compound  symmetry  case  functional  remark  result  measured
hexagonal ZnAg3  P63/mmc  neutral point defect V_{Zn}, 24-atom cell  r2SCAN meta-GGA  doubtful  N(E) within ~0.4 eV of E_F 0.297 states/eV per atom  -
indium antimonide (InSb)  -  (1 1 0) slab, 11.5 Å film  optB88-vdW  -  CBM depth below vacuum 3.98 eV  electron affinity = 4.59 eV (single crystal, (110) face, photoelectric threshold minus gap)
orthorhombic TaWMoP3  Amm2  neutral point defect W_{Mo}, 30-atom cell, from the pure elements  DFT (PBE)  doubtful: it includes the strain energy of another functional's geometry  defect formation enthalpy ΔH_f 0.35 eV  -
hexagonal Ni6CuAg2In3  P-6m2  -  PET-OMat-S (machine-learned potential)  -  volume per atom 16.2 Å3/atom  -
Ge2Sb2Te5  Cm  (010) surface, 12.2 Å film  HSE06 hybrid DFT  -  CBM depth below vacuum 4.05 eV  -
orthorhombic Pt2GeSi  Pmc21  point defect Ga_{Si}, 1 in 8  DFT (PBE)  -  energy of substitution -0.38 eV  -
titanium dioxide (anatase)  -  (1 1 0) slab, 6.7 Å film  WC  -  VBM depth below vacuum 6.55 eV  TiO2 (anatase, I41/amd): ionisation energy = 7.3 eV (valence band maximum relative to vacuum)
Mg4ZnO5  Immm  -  DFT (PBEsol)  without LO-TO splitting  highest phonon wavenumber at q = 0 (without LO–TO splitting) 605 cm-1  -
rhombohedral B12AsP  R3m  neutral point defect B_{P}, 56-atom cell, from the pure elements  r2SCAN+D3(BJ)  doubtful: it includes the strain energy of another functional's geometry  defect formation enthalpy ΔH_f 4.71 eV  -
orthorhombic Nb2CN  Pmm2  -  AM05  -  N(E) within ~0.4 eV of E_F 0.508 states/eV per atom  -
berlinite (aluminum phosphate)  -  -  DFT (PBEsol)  -  ΔE_f -2.70 eV atom⁻¹  formation enthalpy = -1734 kJ/mol (298.15 K, HF solution calorimetry of Juza et al.)
trigonal ZrSSe  P3m1  2D sheet, 3 layers  PBE+D3(BJ)  -  directionally averaged hole effective mass (harmonic mean) 0.213 m0  -
InGaSeS  -  2D sheet  PBEsol+D3  doubtful  directionally averaged hole effective mass (harmonic mean) 3.410 m0  -
triclinic Li2CuMoWO8  P1  neutral point defect Cu_{Li} (site 2 of 2), 26-atom cell  DFT (PBEsol)  doubtful: the moment doesn't fit the electron count, so bands are partly filled on this k-mesh  M_tot per cell 0.706 μB; maximum site-projected spin moment 0.456 μB  -
monoclinic Sn5GeSi10  P2  point defect Mg_{Sn} (site 2 of 4), 1 in 10  AM05  doubtful: it includes the strain energy of another functional's geometry  energy of substitution 1.12 eV  -
beta-indium monoselenide  -  2D sheet, 2 layers  PBE0@PBE  -  computed band gap 2.27 eV  InSe (P63/mmc): band gap = 1.34 eV (as the energy of the lowest free exciton, at 17 K, by optical absorption, on a single crystal)
trigonal CaAl2Si2  P-3m1  point defect Ga_{Si}, 25% Ga  AM05  -  N(E) within ~0.4 eV of E_F 0.226 states/eV per atom  -
monoclinic potassium tetrachloroferrate(III) (KFeCl4)  P21/c  point defect Se_{Cl} (site 2 of 4), 1 in 16  r2SCAN meta-GGA  -  M_tot per cell 19 μB; maximum site-projected spin moment 3.906 μB  -
Mg2Zn3S5  Cm  Se substituting for S (site 1 of 5), 1 in 15  r2SCAN meta-GGA  -  lattice constant a 6.750 Å; lattice parameter b 3.898 Å; c lattice constant 16.11 Å; ⟨d⟩ from the doped site to its 4 NNs 2.480 Å; per-atom volume change ΔV/V_0 0.989 %  -
rhombohedral Cu3TeS3Cl  R3m  neutral point defect V_{Te}, 32-atom cell, from the pure elements  DFT (PBE)  -  defect formation enthalpy ΔH_f 1.55 eV  -
hexagonal Si5C  P-6m2  neutral point defect V_{Si} (site 1 of 5), 36-atom cell, Si-rich  DFT (PBEsol)  -  defect formation enthalpy ΔH_f 1.58 eV  -
trigonal MgZnO2  P3m1  neutral point defect Mg_{Zn}, 36-atom cell  DFT (PBEsol)  -  computed widest band gap in the vicinity of the Fermi level 1.873 eV; computed E_gap (HOMO-LUMO) 1.873 eV  MgZnO2 (alloy, P63mc): band gap = 4.5 eV (film)
orthorhombic TiNiGeSi (1 0 0)  Pmn21  7.6 Å film  DFT (PBE)  doubtful: it includes the strain energy of another functional's geometry  E_surf 1.08 J m⁻²  -
rhombohedral KYS2  R-3m  point defect As_{S}, 25% As  r2SCAN meta-GGA  doubtful  M_tot per cell 0.306 μB; maximum site-projected spin moment 0.131 μB  -
rocksalt scandium monoselenide (0 0 1)  Fm-3m  16.2 Å film  DFT (PBEsol)  -  avg. NN distance r_NN 2.676 Å; vertical distance between the film's topmost and bottommost nuclei 14.19 Å; minimum interatomic distance 2.613 Å  -
orthorhombic Sn2GeSiO8  Cmmm  point defect In_{Ge}, 1 in 4  SevenNet-l3i5 (machine-learned potential)  -  energy of substitution 0.81 eV  -
trigonal Be2BiI (11-20)  P3m1  8.2 Å film  DFT (PBE)  doubtful: the cells may differ in a second way, such as a distortion that only some of them made, so their differences needn't come from the stated change  VBM depth below vacuum 4.13 eV  -
rutile-type zirconia (1 0 0)  P42/mnm  9.8 Å film  DFT (PBEsol)  -  computed minimum direct band gap 3.864 eV  bulk ZrO2 (monoclinic, P21/c): smallest direct gap = 5.3 eV (electron energy loss spectroscopy)
cubic Fe3Ni  Fm-3m  -  DFT (PBEsol)  -  speed of sound (longitudinal, polycrystalline) 6.058 km/s; transverse sound velocity v_t of the polycrystalline aggregate 3.068 km/s; Debye temperature from elastic constants 458.9 K  -
orthorhombic ZrTiGe2Si2  F222  -  r2SCAN+rVV10+SOC  doubtful: it includes the strain energy of another functional's geometry  ΔE_mix vs. F222 TiGeSi and F222 ZrGeSi 30.43 meV per atom  -
TaWN2  P-6m2  (11-20) surface, 5.8 Å film  r2SCAN meta-GGA  -  E_surf 2.41 J m⁻²  -
tetragonal NiAg  P4/mmm  -  DFT (PBE)  -  maximum site-projected spin moment 0.339 μB  -